{"formula": "CdPb2S3", "sg": "P-3m1", "xc": "MACE-MPA-0 (machine-learned potential)", "bulk modulus B [GPa]": 56}
{"formula": "LiNbO3-type magnesium metasilicate", "xc": "PBE", "bulk modulus B [GPa]": 214, "experimental value": "MgSiO3 (perovskite): bulk modulus 253 GPa (single-crystal and polycrystalline samples, Brillouin scattering)"}
{"formula": "Nb2SrBaO6", "sg": "P4/mmm", "xc": "MACE-MPA-0 (machine-learned potential)", "bulk modulus B [GPa]": 163}
{"formula": "AlBiYScO6", "sg": "R3", "xc": "PBE", "bulk modulus B [GPa]": 146}
{"formula": "MgCoO2", "sg": "P3m1", "case": "on the lattice of MgMnO2", "xc": "PBE", "bulk modulus B [GPa]": 91}
{"formula": "CaPbPt6O8", "sg": "Pm-3", "xc": "MACE-MPA-0 (machine-learned potential)", "bulk modulus B [GPa]": 185}
{"formula": "wurtzite cadmium telluride", "sg": "P6_3mc", "case": "relaxed from Cmc2_1", "xc": "PBE", "bulk modulus B [GPa]": 36, "experimental value": "CdTe (zincblende, F-43m): bulk modulus 42 GPa (powder, high-pressure XRD)"}
{"formula": "ZrCdCSe", "sg": "P3m1", "xc": "PET-OMAD-S+D3(BJ) (machine-learned potential)", "bulk modulus B [GPa]": 54}
{"formula": "CrMo2W3N6", "sg": "C2/m", "xc": "MACE-MPA-0 (machine-learned potential)", "bulk modulus B [GPa]": 404}
{"formula": "TaSi4Ge5", "sg": "Cm", "xc": "PET-OMat-S (machine-learned potential)", "bulk modulus B [GPa]": 69}
{"formula": "RbCsO", "sg": "F-43m", "xc": "PBEsol", "bulk modulus B [GPa]": 26}
{"formula": "ordered PbS0.75Se0.25", "sg": "C2/m", "xc": "SevenNet-l3i5 (machine-learned potential)", "bulk modulus B [GPa]": 51}
{"formula": "CuAu-ordered In0.5Ga0.5Sb", "sg": "P-4m2", "xc": "LDA", "bulk modulus B [GPa]": 51}
{"formula": "RuNbSi", "sg": "F-43m", "xc": "MACE-MPA-0 (machine-learned potential)", "bulk modulus B [GPa]": 242}
{"formula": "CaF2-type cobalt disilicide", "xc": "PBEsol", "bulk modulus B [GPa]": 195, "experimental value": "CoSi2 (Fm-3m): bulk modulus 158 GPa (298 K, 660 Å film on Si(100), from fitted C11 and C12, Brillouin scattering)"}
{"formula": "W4Pt3", "sg": "I4mm", "xc": "PET-OMat-S (machine-learned potential)", "bulk modulus B [GPa]": 267}